{"formula": "rock salt germanium(II) selenide", "sg": "Fm-3m", "expt.": "GeSe (Pnma): volume = 22.57 Å³/atom (diffraction)", "xc": "PET-OMAD-S (machine-learned potential)", "volume [Å3/atom]": 21.5}
{"formula": "monoclinic Cd2Cr2MnO8", "sg": "Cm", "xc": "PBE+U", "volume [Å3/atom]": 13.4}
{"formula": "Sr3HfZr2O9", "sg": "P4/mmm", "xc": "DFT-PBEsol", "volume [Å3/atom]": 14.0}
{"formula": "monoclinic AlIn3PAs3", "sg": "Pm", "xc": "DFT-PBE", "volume [Å3/atom]": 27.0}
{"formula": "hexagonal HfNbN2", "sg": "P-6m2", "xc": "DFT-PBE", "volume [Å3/atom]": 11.2}
{"formula": "monoclinic Hf2Ti3MoN6", "sg": "Cm", "xc": "DFT-PBEsol", "volume [Å3/atom]": 10.1}
{"formula": "InGaSbAs", "sg": "R3m", "xc": "DFT-r2SCAN", "volume [Å3/atom]": 28.9}
{"formula": "hexagonal zinc telluride", "sg": "P6_422", "expt.": "ZnTe (F-43m): volume = 28.22 Å³/atom (diffraction)", "xc": "PET-MAD-S 1.6 (machine-learned potential)", "volume [Å3/atom]": 26.0}
{"formula": "hexagonal manganese monoselenide", "sg": "P6_3/mmc", "case": "+1.5% biaxial strain in the (10-10) plane", "expt.": "unstrained MnSe (P63mc): volume = 24.70 Å³/atom (diffraction)", "xc": "MACE-MPA-0 (machine-learned potential)", "volume [Å3/atom]": 20.5}
{"formula": "rhombohedral Al5P3As2", "sg": "R3m", "case": "+2% uniaxial strain along [0001]", "xc": "GFN1-xTB (tight binding)", "volume [Å3/atom]": 21.7}
{"formula": "rhombohedral Cs2TlVF6", "sg": "R-3m", "expt.": "Cs2TlVF6 (Fm-3m): volume = 19.68 Å³/atom (diffraction)", "xc": "PBE+U", "volume [Å3/atom]": 20.9}
{"formula": "TaNbO5", "sg": "Pm", "case": "+2% biaxial strain in the (001) plane", "xc": "DFT-PBEsol", "volume [Å3/atom]": 14.2}
{"formula": "Na6O2BrI", "sg": "P4/mmm", "xc": "MACE-MPA-0 (machine-learned potential)", "volume [Å3/atom]": 21.1}
{"formula": "SnGe2S3", "sg": "P4/mmm", "xc": "MACE-MPA-0 (machine-learned potential)", "volume [Å3/atom]": 21.9}
{"formula": "tetragonal Cd5Se4Te", "sg": "I-4m2", "xc": "optB88-vdW", "volume [Å3/atom]": 31.2}
{"formula": "orthorhombic Li2Pd3Ni3", "sg": "Pbam", "xc": "DFT-PBE", "volume [Å3/atom]": 12.7}
{"formula": "monoclinic La2YLuO6", "sg": "Pm", "xc": "DFT-PBE", "volume [Å3/atom]": 15.0}
{"formula": "CuAu-ordered InGaP2", "sg": "P-4m2", "xc": "DFT-r2SCAN", "volume [Å3/atom]": 22.9}
{"formula": "cubic aluminium", "sg": "Fm-3m", "expt.": "volume = 16.41 Å³/atom (diffraction)", "xc": "DFT-PBE", "volume [Å3/atom]": 16.5}
{"formula": "AlB2", "sg": "P6/mmm", "case": "+1.5% biaxial strain in the (10-10) plane", "xc": "WC", "volume [Å3/atom]": 8.9}
{"formula": "C14 Laves phase YRe2", "xc": "DFT-r2SCAN", "volume [Å3/atom]": 18.5}
{"formula": "monoclinic TlCrSe2O8", "sg": "C2/m", "xc": "PBE+U", "volume [Å3/atom]": 16.4}
{"formula": "tetragonal La2Ni2In", "sg": "P4/mbm", "xc": "DFT-r2SCAN", "volume [Å3/atom]": 22.5}
{"formula": "rhombohedral K4BeAs2", "sg": "R-3m", "expt.": "volume = 34.33 Å³/atom (diffraction)", "xc": "DFT-PBEsol", "volume [Å3/atom]": 33.6}